DFT results

With DFT (PBEsol), we obtain for Ca$_2$CdAuZn$_4$ (space group Pm, #6) (remark: doubtful: it relaxed to a cell whose proportions differ from the given one's by over 8%) a cell volume per atom of 20 Å3/atom. With DFT (PBEsol), we obtain for YSi$_2$ (yttrium disilicide) (space group Cmcm, #63) a formation energy per atom of -0.6 eV/atom. With SOGGA, we obtain for CsBrF$_2$ (space group R$\bar{3}$m, #166) a lowest optical-branch frequency at the BZ center (negative for an imaginary mode) of 47.63 cm^-1. With DFT (PBEsol), we obtain for EuFCl (space group P4/nmm) (-1% uniaxial strain along [001]) a mean ε$_{trans}$ of 0.358 %. With DFT (PBEsol), we obtain for KH$_2$PO$_3$S (space group Cm, #8) (biaxially strained by +1% in the (001) plane) (remark: doubtful) a directionally averaged hole effective mass (harmonic mean) of 6.945 m₀. Calculations on Mg$_3$Zn$_3$S$_5$Se (space group P1, #1) (+2.4% axial strain along [100] at fixed cross-section) with HSE06 hybrid DFT yield a ⟨d$_{NN}$⟩ of 2.403 Å, a shortest Mg nearest-neighbour distance of 2.446 Å and a maximum first-shell Mg–neighbour separation r$_{max}$ of 2.589 Å. With r2SCAN meta-GGA, we obtain for Nb$_2$Cu (space group P6$_3$/mmc, #194) (pressurized to 5 GPa) a ΔV/V of -2.626 %. With DFT (PBEsol), we obtain for K$_4$Cd$_4$As$_2$BiSb (space group I4mm, #107) (remark: without LO-TO splitting) a highest Γ-point phonon frequency of 158 cm^-1. With PBEsol+SOC, we obtain for Sc2CrCu9 (space group P4/mmm) a density of electronic states g(E) within roughly 0.4 eV on either side of the Fermi level of 0.657 states/eV per atom, a largest on-site spin moment of 3.394 Bohr magnetons and a largest orbital moment magnitude on any atom of 0.017 Bohr magnetons. With RPA@r2SCAN, we obtain for LaHfP2 (space group R-3m) (remark: doubtful: it includes the strain energy of another functional's geometry) a formation energy per atom of -1.5 eV/atom. With EAM (force field), we obtain for CuPtNi$_2$Al$_2$ (space group Amm2, #38) (-0.8% strain applied along the [001] axis) an E(ε) − E(0) of 0.179 meV atom⁻¹ and a stress along the uniaxial loading direction (positive for tension) of -0.521 GPa. With WC, we obtain for tetragonal caesium lead bromide (biaxially strained by +1.2% in the (001) plane) a calculated direct gap E$_g$,dir of 1.714 eV. Experiment gives Pd2Si (P-62m) a formation enthalpy of -240 kJ/mol (298 K). With AM05, we obtain for Pd$_2$Si (dipalladium silicide) (space group P6$_3$/mmc, #194) a formation energy per atom of -0.6 eV/atom. With DFT (PBEsol), we obtain for MnRhAsO (space group Pmmn, #59) (AFM ↑↑↓↓) a density of electronic states g(E) within roughly 0.4 eV on either side of the Fermi level of 0.456 states/eV per atom, a largest on-site spin moment of 3.824 Bohr magnetons and a relative total energy (ferromagnetic start = 0) of -42.43 meV per Mn atom. Calculations on InSbS$_2$ (space group C2/m, #12) with r2SCAN meta-GGA (remark: doubtful) yield a directionally averaged hole effective mass (harmonic mean) of 0.312 m₀. With r2SCAN+rVV10, we obtain for ZrV$_2$Se$_4$Te$_2$ (space group P3m1, #156) (ISPIN = 1) (remark: doubtful: it includes the strain energy of another functional's geometry) a total energy referenced to the ferromagnetically initialised calculation of 303.8 meV per V atom. Calculations on SnSi$_2$O$_6$ (space group C222, #21) (+2.4% equibiaxial strain in (001), other strain components zero) with rev-vdW-DF2 yield an electron effective mass of 0.58 m₀. Calculations on Hf$_3$FeRh$_2$ (space group P4/mmm, #123) (biaxially strained by -1.2% in the (001) plane) with r2SCAN meta-GGA yield a cell parameter a of 3.178 Å, a unit-cell parameter c of 9.774 Å, a volumetric mass density of 13.41 g/cm^3, a ⟨d$_{NN}$⟩ of 2.746 Å, a shortest Rh nearest-neighbour distance of 2.768 Å and a maximum first-shell Rh–neighbour separation r$_{max}$ of 3.272 Å. Calculations on PtCu3 (space group Pm-3m) (+1% biaxial strain in the (110) plane) with r2SCAN meta-GGA (remark: doubtful) yield a mean Fermi speed of 5.614 10⁵ m/s. With rVV10, we obtain for perfluoromethane phase II (pressurized to 3 GPa) an electron effective mass of 0.65 m₀. With RPA@PBEsol, we obtain for Ti$_3$Ir (space group P4/mmm, #123) (remark: doubtful: it includes the strain energy of another functional's geometry) a formation energy per atom of -0.5 eV/atom. With MACE-MPA-0 (machine-learned potential), we obtain for Zn$_4$O$_3$Te (space group I$\bar{4}$2m, #121) a C44 of 48.32 GPa, a Poisson's ratio ν$_H$ in the Hill approximation of 0.336, a longitudinal sound speed in the polycrystalline material of 4.706 km s⁻¹, a transverse sound velocity v$_t$ of the polycrystalline aggregate of 2.340 km s⁻¹ and a Debye temperature from elastic constants of 314.2 K. Calculations on Mg$_2$In$_2$Se$_3$Te$_2$ (space group P$\bar{3}$m1, #164) with SOGGA11-X yield a calculated E$_g$ of 3.6 eV. With r2SCAN meta-GGA, we obtain for rock-salt TaC (space group Fm-3m) (+1.6% biaxial strain in the (001) plane, other dimensions held) (remark: without LO-TO splitting) a highest Γ-point phonon frequency of 531 cm^-1. Experiment gives Cu2CdSnSe4 (I-42m) a volume of 24.26 Å³/atom (diffraction). With DFT (PBEsol), we obtain for Cu$_2$CdSnSe$_4$ (copper cadmium tin selenide) (space group Fmm2, #42) a cell volume per atom of 24 Å3/atom. Calculations on Fe$_4$IrMnSi$_2$ (space group P$\bar{4}$m2, #115) with HSE06 hybrid DFT yield a density of electronic states g(E) within roughly 0.2 eV on either side of the Fermi level of 0.278 states/eV per atom, a DOS spin polarization near E$_F$ of 2.91 % and a largest on-site spin moment of 3.055 Bohr magnetons. Calculations on AuRhSe$_2$ (space group P6$_3$/mmc, #194) with N12 yield a C33 of 256.7 GPa, a C44 of 13.09 GPa, a Poisson's ratio ν$_H$ in the Hill approximation of 0.372, a longitudinal sound speed in the polycrystalline material of 3.787 km s⁻¹, a transverse sound velocity v$_t$ of the polycrystalline aggregate of 1.709 km s⁻¹ and a Debye temperature from elastic constants of 205.7 K. With DFT (PBEsol), we obtain for AgTlVF$_6$ (space group F$\bar{4}$3m, #216) a cell volume per atom of 17 Å3/atom. With DFT (PBEsol), we obtain for Zr$_2$HgGa (space group P4/mmm, #123) (at the lattice parameters of Zr$_2$HgAl) a density of electronic states g(E) within roughly 0.2 eV on either side of the Fermi level of 0.707 states/eV per atom and a mean Fermi speed of 4.134 10⁵ m/s. In experiments on unstrained CdS (P63mc), the band gap is 2.58 eV (at 1.3 K). Calculations on rock-salt cadmium monosulfide (biaxially strained by -4.5% in the (110) plane) with HSE06 hybrid DFT yield a calculated direct gap E$_g$,dir of 2.586 eV, an E(ε) − E(0) of 39.35 meV atom⁻¹ and an average of the two in-plane principal stresses (tension taken as positive) of -6.958 GPa. Calculations on CdAuF$_5$ (space group P$\bar{1}$, #2) with rVV10 (remark: doubtful: it includes the strain energy of another functional's geometry) yield a formation energy per atom of -1.6 eV/atom. With r2SCAN meta-GGA, we obtain for HfNb$_3$Pt$_4$Si$_4$ (space group Pm, #6) a volumetric mass density of 12.16 g/cm^3, a ⟨d$_{NN}$⟩ of 2.502 Å, a cell parameter a of 6.481 Å, a b lattice parameter of 3.838 Å, a unit-cell parameter c of 7.412 Å and a β angle of the conventional unit cell of 90.20 deg.